SbTe3 (space group R3m), at 8 GPa | PBE+D3 | cell volume per atom 27.6 Å^3/atom
Bi2Pd (space group I4/mmm), +2.4% biaxial strain in the (001) plane | r2SCAN+rVV10 | cell volume per atom 25.0 Å^3/atom [observed: unstrained Bi2Pd (I4/mmm): volume 24.46 Å³/atom (diffraction)]
BiSbSTe$_2$ (space group Pm) | DFT-PBEsol | cell volume per atom 30.5 Å^3/atom
ilmenite-type MgSiO$_3$, uniaxial strain ε = +1% along [0001] | r2SCAN+rVV10 | cell volume per atom 8.8 Å^3/atom [observed: unstrained MgSiO3 (R-3): volume 8.75 Å³/atom (diffraction)]
LaYCuS$_4$ (space group I4mm) | PET-MAD-S 1.6 (machine-learned potential) | cell volume per atom 20.3 Å^3/atom
Pb2Nb2O7 (space group Fd-3m), -0.8% biaxial strain in the (001) plane | PET-OMAD-S (machine-learned potential) | cell volume per atom 13.8 Å^3/atom
Pb$_2$TiSnO$_6$ (space group I4mm) | revPBE | cell volume per atom 15.6 Å^3/atom
ordered WS$_{1.5}$Se$_{0.5}$ (space group P3m1) | rev-vdW-DF2 | cell volume per atom 18.8 Å^3/atom
TiSi$_2$O$_6$ (space group C222) | DFT (LDA) | cell volume per atom 15.5 Å^3/atom
SnRuSr2O6 (space group C2/m), [100] axis strained uniaxially by -1% | SevenNet-l3i5 (machine-learned potential) | cell volume per atom 13.2 Å^3/atom
Hf$_2$Zr (space group P$\bar{3}$m1), at p = 1 GPa | DFT-PBE | cell volume per atom 22.6 Å^3/atom
Cu2S (space group P43212), +0.5% uniaxial strain along [110] | DFT-r2SCAN | cell volume per atom 14.6 Å^3/atom [observed: unstrained Cu2S (P43212): volume 15.02 Å³/atom (diffraction)]
ordered Si$_{3.5}$Ge$_{0.5}$C$_3$ (space group Cm), at p = 4 GPa | DFT-PBEsol | cell volume per atom 11.6 Å^3/atom
ordered ZnS$_{0.5}$Se$_{0.5}$ (space group P3m1), (0001)-plane biaxial strain: -2.4% | SevenNet-0 (machine-learned potential) | cell volume per atom 21.2 Å^3/atom
Ti3PdSi4 (space group Pm), -1% biaxial strain in the (001) plane | DFT-r2SCAN | cell volume per atom 14.8 Å^3/atom
InGa$_5$As$_3$Sb$_3$ (space group P3m1) | WC | cell volume per atom 27.0 Å^3/atom
BiP (space group R3m) | DFT-PBE | cell volume per atom 26.5 Å^3/atom
Al$_4$Te$_2$SeS (space group P3m1), (0001)-plane biaxial strain: +0.8% | PET-OMat-S+D3(BJ) (machine-learned potential) | cell volume per atom 26.8 Å^3/atom
InTaO$_4$ (space group P$\bar{4}$m2), at p = 2 GPa | DFT-PBEsol | cell volume per atom 11.0 Å^3/atom [observed: InTaO4 (P2/c) at ambient pressure: volume 11.98 Å³/atom (diffraction)]
LiReSbBi (space group I4/mmm) | MACE-MPA-0 (machine-learned potential) | cell volume per atom 22.3 Å^3/atom
VP2O7 (space group P21), +1.2% biaxial strain in the (100) plane | DFT-PBE | cell volume per atom 13.4 Å^3/atom [observed: unstrained VP2O7 (P21): volume 12.38 Å³/atom (diffraction)]
MnCoPtPd (space group Pmmm) | MACE-MPA-0 (machine-learned potential) | cell volume per atom 14.1 Å^3/atom
ordered GeS$_{0.5}$Se$_{0.5}$ (space group Pmc2$_1$) | rVV10 | cell volume per atom 23.6 Å^3/atom
Ga4AsP3 (space group P-43m) | revPBE+D3 | cell volume per atom 21.5 Å^3/atom